| crystal | space group | measured | theory | atomic volume [Å3/atom] |
|---|---|---|---|---|
| Ba<sub>2</sub>CuV<sub>2</sub>O<sub>8</sub> | C2/m | - | r²SCAN+U | 17 |
| LaMn<sub>2</sub>CAs | Cmcm | - | r2SCAN meta-GGA | 17 |
| RbInMo<sub>2</sub>O<sub>8</sub> | P-3m1 | volume = 18.62 Å³/atom (diffraction) | r2SCAN meta-GGA | 19 |
| KI | Fd-3m | KI (Fm-3m): volume = 44.09 Å³/atom (diffraction) | GGA-PBE | 43 |